First-principles data

Task: estimate the r2SCAN meta-GGA result for monoclinic Sr₃Ni₄Ga₂ (space group C2/m, monoclinic).
Answer: permittivity at 633 nm (ε1) -3.6 and permittivity at 633 nm (ε2) 12

Q: What does r2SCAN meta-GGA give for Sr3BiP (space group P21/c)?
A: The r2SCAN gap without the coupling is 0.85 eV.

Q: What does r2SCAN meta-GGA give for trigonal La₂Au₄GeBi (space group P-3m1, trigonal)?
A: The unscreened plasma energy of free electrons is 3.48 eV, the least unscreened plasma energy over polarisations is 2.72 eV, the lowest plasmon is 12.31 eV, the plasmonic quality −ε1/ε2 at 633 nm is 0.20, the sunlight absorbed by an opaque piece is 44 % and the daylight through a 10 nm film is 29 %.

Task: estimate the r2SCAN meta-GGA result for rhombohedral Li₃PdF₆ (space group R-3, rhombohedral).
Answer: hole mass (along c) 46 m_e

Q: What does r2SCAN meta-GGA give for tetragonal Y₂RuIn (space group P4/mmm, tetragonal)?
A: The bulk modulus is 81 GPa.

Task: estimate the r2SCAN meta-GGA result for monoclinic Fe₂Pt₂Cu₃ (space group C2/m, monoclinic).
Answer: states at the Fermi level 0.47 per eV per atom

Task: estimate the r2SCAN meta-GGA result for rhombohedral Mg₉Ge₅ (space group R-3, rhombohedral).
Answer: formation energy -0.27 eV per atom

Task: estimate the HSE06 hybrid DFT result for monoclinic Na₃Sr₂MoO₆ (space group C2/m, monoclinic).
Answer: sizes of the largest moments within atomic spheres (Mo) 0.55 μB

Task: estimate the r2SCAN+rVV10 result for monoclinic Cd₂ZnAsI₃ (space group Pm, monoclinic).
Answer: mean Bader basin volume (Cd) 23.6 Å³, mean Bader basin volume (Zn) 17.1 Å³, mean Bader basin volume (As) 32.4 Å³ and mean Bader basin volume (I) 49.4 Å³

Task: estimate the r2SCAN meta-GGA result for monoclinic Al(TeO₃)F (space group P2₁/c, monoclinic).
Answer: mean Bader basin volume (Al) 3.2 Å³, mean Bader basin volume (Te) 16.1 Å³, mean Bader basin volume (O) 13.9 Å³ and mean Bader basin volume (F) 12.0 Å³

Task: estimate the r2SCAN meta-GGA result for orthorhombic Li₉Ge₄ (space group Cmcm, orthorhombic).
Answer: plasma frequency 3.85 eV, rms Fermi velocity 6.94 ×10⁵ m/s, resistivity times mean free path 23.7 ×10⁻¹⁶ Ω m², lowest plasma frequency 3.43 eV, highest plasma frequency 4.06 eV and resistivity times mean free path along best axis 21.6 ×10⁻¹⁶ Ω m²

Q: What does r2SCAN+U give for monoclinic K₃CuNi₂F₉ (space group C2/m, monoclinic)?
A: The magnetic moment is 0.00 μB per atom.

Task: estimate the r2SCAN meta-GGA result for half-Heusler zirconium nickel tin.
Answer: electron effective mass 0.60 electron masses
Measurements on ZrNiSn (F-43m) find an electron mass of 2.9 mₑ (a density-of-states mass, with all three valleys, at 17 K, by angle-resolved photoemission, on a single crystal doped with antimony).

Q: What does r2SCAN meta-GGA give for La5Si3C (space group P63/mcm)?
A: The reflectance (450 nm) is 46 %, the reflectance (550 nm) is 46 %, the reflectance (633 nm) is 45 % and the reflectance (650 nm) is 44 %.

Q: What does r2SCAN+U give for orthorhombic CeEuAl₃O₇ (space group Cmm2, orthorhombic)?
A: The electrons per atom (filled shells, Eu 4f) is 6.9, the band centre from the valence band top (filled shells, Eu 4f) is -0.08 eV, the electrons per atom (filled shells, Al 3p) is 0.7, the band centre from the valence band top (filled shells, Al 3p) is -7.41 eV, the electrons per atom (filled shells, O 2p) is 5.1 and the band centre from the valence band top (filled shells, O 2p) is -6.39 eV.

Task: estimate the r2SCAN+U+rVV10 result for monoclinic CuMn₂Cl₆ (space group C2/m, monoclinic).
Answer: formation energy -1.29 eV per atom

Q: What does HSE06 hybrid DFT give for CaMn2O4-type trimanganese tetraoxide?
A: The sizes of the largest moments within atomic spheres (Mn) is 4.23 μB.
Experimentally, Mn3O4 (hausmannite, I41/amd) has an ordered moment of 3.64 μB (for Mn, 4.7 K, octahedral B site).

Q: What does HSE06 hybrid DFT give for monoclinic Cs₃NdPm₂S₆ (space group C2/m, monoclinic) (remark: 4f levels left out)?
A: The calculated least direct gap is 3.27 eV.

Task: estimate the r2SCAN meta-GGA result for IrPd5 (space group P-6m2).
Answer: site moments (Ir) 0.66 μB

Task: estimate the r2SCAN meta-GGA result for tetragonal NbNi₁₅Al₄ (space group P4/mmm, tetragonal).
Answer: nearest neighbours (Ni–Al) 2.47 Å, nearest neighbours (Ni–Ni) 2.48 Å and nearest neighbours (Nb–Ni) 2.52 Å

Task: estimate the r2SCAN+rVV10 result for orthorhombic AgCuSn₂Se₄ (space group Fmm2, orthorhombic).
Answer: electrons per atom (filled shells, Sn 5p) 2.0, electrons per atom (filled shells, Se 4p) 4.6 and band centre from the Fermi level (filled shells, Se 4p) -3.52 eV

Task: estimate the r2SCAN+U result for orthorhombic K₂NaMnO₄ (space group Fddd, orthorhombic).
Answer: shear modulus 23.5 GPa, Young's modulus 59.7 GPa, Poisson ratio 0.27, density 2.94 g/cm³, hydrostatic bulk modulus 43.3 GPa and universal anisotropy index 0.32

Q: What does r2SCAN meta-GGA give for rock-salt zinc(II) selenide?
A: The unscreened plasma energy of free electrons is 2.37 eV, the lowest plasmon is 0.71 eV, the interband onset is 2.31 eV, the width of clear window above plasmon is 1.60 eV, the sunlight absorbed by an opaque piece is 70 % and the daylight through a 10 nm film is 60 %.

Task: estimate the r2SCAN+rVV10 shifted to the HSE06 gap result for orthorhombic NbI₂F₂ (space group Immm, orthorhombic).
Answer: refractive index at 589 nm (along a) 2.86, refractive index at 589 nm (along b) 1.99 and refractive index at 589 nm (along c) 2.42

Q: What does r2SCAN meta-GGA give for tetragonal Sc₂ZrGaN (space group P4/mmm, tetragonal)?
A: The field gradient Vzz (N) is -0.50 ×10²¹ V/m², the field gradient's asymmetry (N) is 0.00, the quadrupole coupling size (N) is 0.249 MHz and the highest NQR line (N) is 0.187 MHz.

Task: estimate the r2SCAN meta-GGA result for monoclinic Ca₂Cu₃Ge₂ (space group C2/m, monoclinic).
Answer: volume 18.1 Å³ per atom

Task: estimate the r2SCAN meta-GGA result for tetragonal Co₂NbIn (space group P4/mmm, tetragonal).
Answer: formation energy -0.07 eV per atom

Task: estimate the r2SCAN+rVV10 result for Mg3BiSb (space group P21/m).
Answer: bulk over shear modulus 1.49, longitudinal sound speed 3.42 km/s, transverse sound speed 2.04 km/s, mean sound speed 2.26 km/s, Debye temperature 217 K and minimum lattice thermal conductivity 0.44 W/(m K)

Q: What does r2SCAN shifted to the HSE06 gap give for orthorhombic magnesium aluminum oxide (space group Pnma, orthorhombic)?
A: The onset of direct absorption at 1 per μm is 6.01 eV, the calculated onset above band gap is 0.13 eV, the onset of direct absorption at 10 per μm is 6.99 eV, the direct absorption at 589 nm is 0.00 per μm and the efficiency of an ideal solar cell 0.5 μm thick by direct absorption is 0.0 %.

Task: estimate the r2SCAN meta-GGA result for tetragonal TiRhIn (space group P4/mmm, tetragonal).
Answer: states at the Fermi level 0.33 per eV per atom

Task: estimate the r2SCAN+rVV10 result for BiMnSe3 (space group P21/m) (remark: elastically unstable).
Answer: density 6.58 g/cm³

Task: estimate the r2SCAN meta-GGA result for orthorhombic BaIrCuAl₅ (space group Imm2, orthorhombic) (remark: metallic, and in good metals electrons carry most of the heat).
Answer: electronic thermal conductivity by Wiedemann Franz at 300 K 39 W/(m K), bulk over shear modulus 1.31, longitudinal sound speed 5.10 km/s, transverse sound speed 3.13 km/s, mean sound speed 3.46 km/s, Debye temperature 384 K and minimum lattice thermal conductivity 0.88 W/(m K)